Formula, Symmetry, expt., Theory, Volume per atom [Å³ per atom]
TaW, #74, -, r2SCAN, 16.8
ThMn2Co3, P6/mmm, -, OFR2, 14.2
chalcopyrite BeSiAs2, #122, -, r2SCAN+rVV10, 18.8
Nb5W3, #123, -, r2SCAN, 17.1
Ca6SeS5, #12, -, HSE06, 23.6
V2NH, #164, -, r2SCAN, 8.2
zinc-blende InP, F-43m, volume = 25.27 Å³/atom (diffraction), r2SCAN, 25.8
La4PtIn12, #229, -, r2SCAN, 26.0
Ba7Cu5, #12, -, r2SCAN, 39.6
Cu3ZnV4O14, P1, -, r2SCAN+U, 13.3
Ga2AlAsSe3, #8, -, r2SCAN, 24.6
Ba2ZnTeO6, #225, -, HSEsol, 13.1